First-principles data

At the HSE level, zinc blende gallium antimonide (F-43m) shows a cell volume per atom of 28.9 Å³ per atom.
According to GGA-PBEsol, orthorhombic BaCu<sub>3</sub>O<sub>4</sub> (Cmmm) (+4.5% uniaxial strain along [001]) (remark: doubtful) has a cell volume per atom of 15.3 Å³ per atom. In experiments on unstrained BaCu3O4 (Cmmm), the volume is 14.80 Å³/atom (diffraction).
According to r2SCAN+SOC, rubidium potassium scandium bromide (RbK2ScBr6) (R3, no. 146) has a cell volume per atom of 37.9 Å³ per atom.
According to MACE-MPA-0 (machine-learned potential), Fe2P2O7 (C2/m) (remark: doubtful: it relaxed to a cell whose proportions differ from the given one's by over 8%) has a cell volume per atom of 11.5 Å³ per atom. As measured, Fe2P2O7 (P21/c) has a volume of 11.11 Å³/atom (298 K, diffraction).
At the HSE level, Nb3CoIr2Al6 (Cmmm) shows a cell volume per atom of 14.6 Å³ per atom.
According to OFR2, cubic Y<sub>3</sub>ZrO (Pm-3m) has a cell volume per atom of 22.2 Å³ per atom.
At the rev-vdW-DF2 level, monoclinic BiP<sub>5</sub> (Cm) shows a cell volume per atom of 21.2 Å³ per atom.
At the GGA-PBEsol level, rhombohedral ordered In<sub>0.75</sub>Al<sub>0.25</sub>Bi (R3m) shows a cell volume per atom of 36.4 Å³ per atom.